Q: What does DFT-PBE give for the (100) surface of Au3Bi (Pmmn) (4.6 Å film)?
A: The nearest-neighbor distance averaged over all atoms is 2.821 Å, the film thickness t from the outermost nuclear positions is 2.675 Å and the minimum atomic pair distance r_min is 2.788 Å.

Q: What does DFT (LDA) give for a neutral Li interstitial in WVS4 (P-6m2) (24-atom cell)?
A: The total spin moment m_s of the cell is 0.003 Bohr magnetons and the largest local spin magnetic moment μ_spin is 0.001 Bohr magnetons.

Task: estimate the SevenNet-0+D3(BJ) (machine-learned potential) result for LaSi2TaO8 (I-4m2).
Answer: min. optical phonon freq. at Γ (imag. as negative) 89.78 cm-1

Q: What does PET-OMat-S (machine-learned potential) give for Ir4Pd4Ge3Si5 (Pm)?
A: The VRH shear modulus G is 67.99 GPa, the polycrystalline Young's modulus (Hill) is 179.0 GPa and the highest phonon frequency at q = 0 for the cell used in the calculation is 391.6 cm-1.

Q: What does DFT-PBEsol give for Cu substituting for Ni (site 2 of 2) in Fe2CoNi3B6 (Amm2) (1 in 6)?
A: The substitution energy is 1.3 eV.

Task: estimate the PBE0 result for rhombohedral tetraaluminium tricarbide (biaxially strained by -1.5% in the (0001) plane).
Answer: calculated largest spacing between adjacent energy levels near the Fermi level 2.868 eV and calculated highest occupied to lowest unoccupied eigenvalue gap 2.868 eV
When unstrained Al4C3 (R-3m) is measured, the band gap is 3.0 eV (approximate value).

Task: estimate the PBEsol+D3(BJ) result for Ga2S2Te (I41md).
Answer: calculated largest spacing between adjacent energy levels near the Fermi level 2.060 eV and calculated highest occupied to lowest unoccupied eigenvalue gap 2.060 eV

Task: estimate the DFT-PBE result for the C_N defect in ordered W0.5Mo0.5N (P63/mmc) (substituted fraction x = 1/16) (remark: doubtful: it includes the strain energy of another functional's geometry).
Answer: substitution energy 0.4 eV

Task: estimate the RPBE result for the Ni3Al4 (001) surface (C2/m) (4.5-Å-thick slab).
Answer: work function φ 4.0 eV

Task: estimate the PET-OMAD-S (machine-learned potential) result for the neutral V_Zn defect in CaZn2Sb2 (P-3m1) (30-atom cell, chemical potentials of the pure elements).
Answer: E_f 1.1 eV

Q: What does DFT-PBE give for a two-dimensional (2D) nanosheet of CdHfCl6 (R3) (3L) (remark: doubtful: the reference from which the result counts may be unsound)?
A: The VBM depth below vacuum is 8.0 eV.

Q: What does DFT (r2SCAN) give for the Hg_Cd defect in CdTe (cadmium(II) telluride) (substituted fraction x = 1/16)?
A: The substitution energy is 0.8 eV.

Task: estimate the DFT-PBEsol result for the (10-10) surface of Sn2CGe (P63mc) (10.1 Å film).
Answer: work function φ 4.6 eV

Task: estimate the PET-OMat-S (machine-learned potential) result for the chalcopyrite MgSnAs2 (110) surface (8.7-Å-thick slab).
Answer: surface energy per unit area 0.5 J m-2

Task: estimate the DFT (r2SCAN) result for the (100) surface of ZrO2 (Pca21) (13.1 Å film).
Answer: surface energy per unit area 1.5 J m-2
Experiment gives ZrO2 (monoclinic, P21/c) a mean surface energy of 2.9 J/m² (surface enthalpy, hydrated surface, averaged over facets, calorimetry on nanoparticles).

Q: What does DFT-PBEsol give for the ordered PdGe0.5Si0.5 (110) surface (P4/mmm) (4.3-Å-thick slab)?
A: The work function φ is 4.6 eV.

Task: estimate the r2SCAN+rVV10 result for a sheet of VOBr (Pmmn) (2 layers).
Answer: calculated band gap 0.2 eV

Q: What does DFT-PBE give for Au4Cu (C2/m)?
A: The average volume per atom is 17 Å³/atom.

Q: What does rev-vdW-DF2 give for PbGe3SSe3 (Pm)?
A: The average volume per atom is 24 Å³/atom.

Task: estimate the DFT-PBEsol result for marcasite-type osmium diphosphide.
Answer: calculated band gap 0.8 eV
Measurements on OsP2 (Pnnm) find an optical gap of 1.2 eV (ceramic, 298 K, diffuse reflectance).

Task: estimate the vdW-DF-cx result for KPb2 (Fd-3m) (remark: doubtful: the k-mesh, or the interpolation on it, may be too coarse).
Answer: average volume per atom 35 Å³/atom
Measurements on KPb2 (P63/mmc) find a volume of 34.44 Å³/atom (diffraction).

Q: What does HSE06@PBE give for a (100)-oriented surface of HfO2 (hafnium(IV) oxide) (P42/nmc) (5.3-Å-thick slab)?
A: The calculated band gap is 4.1 eV.
In experiments on bulk HfO2 (monoclinic, P21/c), the band gap is 5.8 eV.

Task: estimate the rSCAN result for the Sb_Sn defect in AuCu3-type lanthanum tristannide (substituted fraction x = 1/24).
Answer: substitution energy -0.2 eV

Q: What does PBEsol+D3(BJ) give for ordered Mg0.5Zn0.5O (P3m1)?
A: The calculated largest spacing between adjacent energy levels near the Fermi level is 1.566 eV and the calculated highest occupied to lowest unoccupied eigenvalue gap is 1.566 eV.
When Mg0.5Zn0.5O (alloy) is measured, the band gap is 4.5 eV (film, metastable solid solution).

Task: estimate the DFT-PBE result for Ag substituting for Ir in IrRh2Sn (I4/mmm) (1 in 8) (remark: doubtful: it includes the strain energy of another functional's geometry).
Answer: substitution energy -0.5 eV

Task: estimate the vdW-DF-cx result for the (010) surface of V2TaMoC4 (C2/m) (7.5 Å film).
Answer: calculated band gap 0.0 eV

Q: What does PBEsol+D3(BJ) give for ordered K0.75Na0.25InTe2 (P422)?
A: The harmonic average of the effective mass of holes over crystal directions is 0.575 m_0.

Task: estimate the DFT (LDA) result for a neutral Ge vacancy in a sheet of GeSSe (under -1% of biaxial strain in its plane, 36-atom cell).
Answer: largest local spin magnetic moment μ_spin 0.000 Bohr magnetons

Q: What does DFT-PBEsol give for the C_N defect (site 8 of 8) in ordered Si2.5Ge0.5N4 (Cc) (substituted fraction x = 1/16)?
A: The total spin moment m_s of the cell is 0.999 Bohr magnetons and the largest local spin magnetic moment μ_spin is 0.353 Bohr magnetons.

Task: estimate the DFT (LDA) result for a (100)-oriented surface of GaSb (gallium(III) antimonide) (I-4m2) (21.8-Å-thick slab).
Answer: work function φ 4.4 eV
In experiments on GaSb (F-43m), the work function is 4 eV (single crystal, (100) face, p-type).

Q: What does PBE0 give for the Hf_Ge defect in Ge3N4 (trigermanium tetranitride) (I-43d) (substituted fraction x = 1/12)?
A: The calculated largest spacing between adjacent energy levels near the Fermi level is 3.855 eV and the calculated highest occupied to lowest unoccupied eigenvalue gap is 3.855 eV.

Q: What does PBE+D3 give for ordered Ba0.5Sr0.5Si2 (C2221) (remark: doubtful: it includes the strain energy of another functional's geometry)?
A: The E_form is -0.4 eV/atom.